{"formula": "HfAgZn₂", "sg": "Fm3̄m", "xc": "HSE06", "min. optical phonon freq. at Γ (imag. as negative) [1/cm]": 109.9}
{"formula": "Na₂HgSiSe₄", "sg": "I4̄2m", "xc": "GGA-PBEsol", "maximum phonon frequency at Γ (simulation cell) [1/cm]": 428.4}
{"formula": "MgCdPd₃Si", "sg": "R3m", "case": "+0.8% uniaxial strain parallel to [11̄00]", "xc": "LDA", "mean density of states in a window of roughly ±0.2 eV centred on EF [states/eV per atom]": 0.218}
{"formula": "FeCo₂Ga₃", "sg": "P4/mmm", "xc": "r²SCAN", "remark": "doubtful: it relaxed to a cell whose proportions differ from the given one's by over 8%", "average volume per atom [Å³ per atom]": 12.0}
{"formula": "HgCdSSe", "sg": "P63mc", "xc": "HSE06", "calculated density [g cm⁻³]": 6.415, "mean nearest-neighbour (NN) spacing [angstrom]": 2.582, "a-axis lattice constant [angstrom]": 4.268, "length of lattice vector c [angstrom]": 13.92, "Cd-site bond length averaged over the 4 nearest neighbours [angstrom]": 2.614}
{"formula": "TaMoIr₂", "sg": "Pmmm", "xc": "MS2", "remark": "doubtful: it includes the strain energy of another functional's geometry", "formation energy from the elements [eV per atom]": -0.45}
{"formula": "Nb₂Ru₆B", "sg": "Fm3̄m", "xc": "r²SCAN", "room-temperature resistivity [micro-ohm cm]": 18.5}
{"formula": "ordered Rb₀.₅K₀.₅AuSe₀.₅S₀.₅", "sg": "Amm2", "case": "under biaxial strain of -0.5% in the (001) plane", "xc": "r²SCAN", "remark": "without LO-TO splitting", "highest Γ-point phonon frequency [1/cm]": 322}
{"formula": "Sr₂ThAg₂S₅", "sg": "C2/m", "xc": "HSE06", "calculated band-gap energy [eV]": 2.10}
{"formula": "LiZnP", "sg": "P63mc", "xc": "r²SCAN", "a-axis lattice constant [angstrom]": 3.993, "length of lattice vector c [angstrom]": 6.489, "calculated density [g cm⁻³]": 3.829, "mean nearest-neighbour (NN) spacing [angstrom]": 2.466}
{"formula": "AgInTe₂O₈", "sg": "C2/m", "xc": "SevenNet-0 (machine-learned potential)", "average volume per atom [Å³ per atom]": 17.1}
{"formula": "ordered Sr₀.₅Ca₀.₅RuSi₀.₇₅Ge₀.₂₅", "sg": "I4mm", "xc": "TPSS", "remark": "doubtful: it includes the strain energy of another functional's geometry", "mixing enthalpy with respect to P4mm SrCaRu₂Ge₂ and P4mm SrCaRu₂Si₂ [meV atom⁻¹]": -2.769}
{"formula": "GaWCN", "sg": "P3m1", "xc": "OFR2", "calculated band-gap energy [eV]": 0.00}
{"formula": "TiTaMo₂", "sg": "F4̄3m", "xc": "LDA", "mean density of states in a window of roughly ±0.2 eV centred on EF [states/eV per atom]": 1.013, "⟨vF⟩ [10⁵ m/s]": 5.546}
{"formula": "Be₃ZnCd₂S₄Se₂", "sg": "P1", "xc": "PET-OMAD-S (machine-learned potential)", "arithmetic mean of the Voigt and Reuss shear moduli [GPa]": 33.96, "Hill-averaged Young's modulus [GPa]": 88.22, "maximum phonon frequency at Γ (simulation cell) [1/cm]": 560.4, "mixing enthalpy with respect to Cmc21 Be₂CdS₂Se and Cmc21 Zn₂CdS₂Se [meV atom⁻¹]": 5.576, "Voigt-Reuss-Hill Poisson ratio ν_VRH": 0.299, "longitudinal wave velocity of the polycrystalline aggregate [km s⁻¹]": 5.165}
{"formula": "Mn₆N", "sg": "P3̄1m", "case": "under biaxial strain of -1.6% in the (0001) plane", "xc": "r2SCAN+rVV10", "mean density of states in a window of roughly ±0.2 eV centred on EF [states/eV per atom]": 0.995, "E_strained − E_unstrained [meV atom⁻¹]": 8.820, "average in-plane stress (tensile positive) [GPa]": -9.284}
{"formula": "Zr3ScCd4", "sg": "I4mm", "xc": "MACE-MPA-0 (machine-learned potential)", "min. optical phonon freq. at Γ (imag. as negative) [1/cm]": 67.30}
{"formula": "Nb₆PdRh", "sg": "Pm3̄", "xc": "GGA-PBEsol", "B0 [GPa]": 212}
{"formula": "Mg₃Y₂Hf", "sg": "P4/mmm", "xc": "HSE06", "mean density of states in a window of roughly ±0.2 eV centred on EF [states/eV per atom]": 0.528}
{"formula": "CuTl₃P₂Te₂", "sg": "P4̄m2", "xc": "PET-MAD-S 1.6 (machine-learned potential)", "C44 [GPa]": 29.00, "Voigt-Reuss-Hill Poisson ratio ν_VRH": 0.325, "longitudinal wave velocity of the polycrystalline aggregate [km s⁻¹]": 3.296, "polycrystalline transverse sound velocity [km s⁻¹]": 1.679, "Debye temperature from elastic constants [K]": 181.2}
{"formula": "Ir₂FeNi", "sg": "I4̄m2", "xc": "r2SCAN+rVV10", "net magnetic moment μ [μB per atom]": 0.99}
{"formula": "LiCu₃TiSe₄", "sg": "P4̄3m", "xc": "GGA-PBEsol", "calculated band-gap energy [eV]": 1.28, "lab value": "band gap = 1.86 eV (powder, diffuse reflectance)"}
{"formula": "Hf3TiC4", "sg": "I4/mmm", "xc": "r²SCAN", "mean density of states in a window of roughly ±0.2 eV centred on EF [states/eV per atom]": 0.124}
{"formula": "Cd5HgSe6", "sg": "P31m", "xc": "GGA-PBEsol", "formation energy from the elements [eV per atom]": -0.50}
{"formula": "B2NP", "sg": "P3m1", "xc": "WC", "C33 [GPa]": 658.5, "C44 [GPa]": 165.3, "Voigt-Reuss-Hill Poisson ratio ν_VRH": 0.162, "theoretical Vickers hardness (Hv, empirical model) [GPa]": 28.82, "longitudinal wave velocity of the polycrystalline aggregate [km s⁻¹]": 12.29, "polycrystalline transverse sound velocity [km s⁻¹]": 7.804}
{"formula": "LaPtAs", "sg": "P6̄m2", "xc": "vdW-DF2", "remark": "without LO-TO splitting", "highest Γ-point phonon frequency [1/cm]": 150}
{"formula": "ilmenite-type zinc metatitanate", "sg": "R3̄", "case": "under biaxial strain of +1.2% in the (0001) plane", "xc": "HISS", "calculated minimum direct energy gap [eV]": 5.531, "lab value": "unstrained ZnTiO3 (R-3): band gap = 3.06 eV"}
{"formula": "Na2MgBrClI2", "sg": "Immm", "xc": "r²SCAN", "average volume per atom [Å³ per atom]": 30.8}
{"formula": "Sc2FeRuIn2", "sg": "Amm2", "case": "+3.6% uniaxial strain along [100]", "xc": "N12-SX", "remark": "doubtful: the k-points may have missed a band edge, or a crossing of bands", "calculated band-gap energy [eV]": 0.76}
{"formula": "NaCa₄B₃N₆", "sg": "Im3̄m", "xc": "PET-OMat-S (machine-learned potential)", "longitudinal wave velocity of the polycrystalline aggregate [km s⁻¹]": 7.437, "polycrystalline transverse sound velocity [km s⁻¹]": 4.303, "Debye temperature from elastic constants [K]": 592.7}
{"formula": "Y2TiNbGe2", "sg": "P-4m2", "xc": "GGA-PBEsol", "min. optical phonon freq. at Γ (imag. as negative) [1/cm]": 109.4}
{"formula": "CsLaSTe", "sg": "R3m", "xc": "GGA-PBEsol", "average volume per atom [Å³ per atom]": 36.2}